{"compound": "wurtzite cadmium sulfide", "method": "r2SCAN+D3(BJ)", "volume [Å^3/atom]": 25.0, "measured": "volume 25.12 Å³/atom (diffraction)"}